{"compound": "S", "space_group": "No. 14", "system": "at 6 GPa", "method": "MACE-MPA-0+D3(BJ) (machine-learned potential)", "atomic volume [Å3/atom]": 20.3, "measured": "S (Fddd) at ambient pressure: volume 25.76 Å³/atom (298 K, diffraction)"}